r²SCAN run on FeTm3Si3 in C2/m finished: shear modulus = 73.0 GPa, elastic modulus = 176 GPa, Poisson's ratio σ = 0.21, crystal density = 8.06 g/cm3, bulk modulus = 99.8 GPa, universal anisotropy factor A_U = 0.14
r²SCAN run on MoRhGaO6 in P4_2nm finished: shear modulus = 86.5 GPa, elastic modulus = 230 GPa, Poisson's ratio σ = 0.33, crystal density = 6.39 g/cm3, bulk modulus = 229 GPa, universal anisotropy factor A_U = 2.5
r²SCAN run on Mo6WTa2 in C2/m finished: shear modulus = 116 GPa, elastic modulus = 303 GPa, Poisson's ratio σ = 0.31, crystal density = 12.8 g/cm3, bulk modulus = 263 GPa, universal anisotropy factor A_U = 0.23
r²SCAN run on YRuGe in I4/mmm finished: shear modulus = 61.2 GPa, elastic modulus = 151 GPa, Poisson's ratio σ = 0.23, crystal density = 7.34 g/cm3, bulk modulus = 93.4 GPa, universal anisotropy factor A_U = 0.64
r²SCAN run on Sn3Pd2 in P6_3/mmc finished: shear modulus = 33.5 GPa, elastic modulus = 90.5 GPa, Poisson's ratio σ = 0.35, crystal density = 8.79 g/cm3, bulk modulus = 99.7 GPa, universal anisotropy factor A_U = 0.43
r²SCAN run on CrN in I4/m finished: shear modulus = 33.4 GPa, elastic modulus = 88.9 GPa, Poisson's ratio σ = 0.33, crystal density = 4.60 g/cm3, bulk modulus = 86.2 GPa, universal anisotropy factor A_U = 3.1 [experimental value: CrN (Fm-3m): Young's modulus = 400 GPa (298 K), Poisson's ratio = 0.22 (film); CrN (Pnma): bulk modulus = 243 GPa (zero-pressure modulus from compression); CrN (fcc, Fm-3m): density = 6.12 g/cm³]
r²SCAN run on MoCu3La4O12 in P2_1/m finished: shear modulus = 44.6 GPa, elastic modulus = 119 GPa, Poisson's ratio σ = 0.33, crystal density = 5.75 g/cm3, bulk modulus = 115 GPa, universal anisotropy factor A_U = 0.13
r²SCAN run on InPd3Sc4 in R-3m finished: shear modulus = 36.9 GPa, elastic modulus = 99.4 GPa, Poisson's ratio σ = 0.35, crystal density = 6.72 g/cm3, bulk modulus = 107 GPa, universal anisotropy factor A_U = 0.10
r²SCAN run on La2CuAu4Ga3 in P-4m2 finished: shear modulus = 22.5 GPa, elastic modulus = 62.9 GPa, Poisson's ratio σ = 0.40, crystal density = 10.8 g/cm3, bulk modulus = 102 GPa, universal anisotropy factor A_U = 1.6
r²SCAN run on RuCo3La8 in Cm finished: shear modulus = 14.8 GPa, elastic modulus = 38.3 GPa, Poisson's ratio σ = 0.29, crystal density = 5.84 g/cm3, bulk modulus = 30.4 GPa, universal anisotropy factor A_U = 0.04
r²SCAN run on Ba2MgZn4In3 in P-4m2 finished: shear modulus = 21.7 GPa, elastic modulus = 55.8 GPa, Poisson's ratio σ = 0.29, crystal density = 5.88 g/cm3, bulk modulus = 43.5 GPa, universal anisotropy factor A_U = 0.38
r²SCAN run on In4Sr7Ba3 in C2/m finished: shear modulus = 8.0 GPa, elastic modulus = 20.6 GPa, Poisson's ratio σ = 0.29, crystal density = 3.98 g/cm3, bulk modulus = 14.3 GPa, universal anisotropy factor A_U = 2.4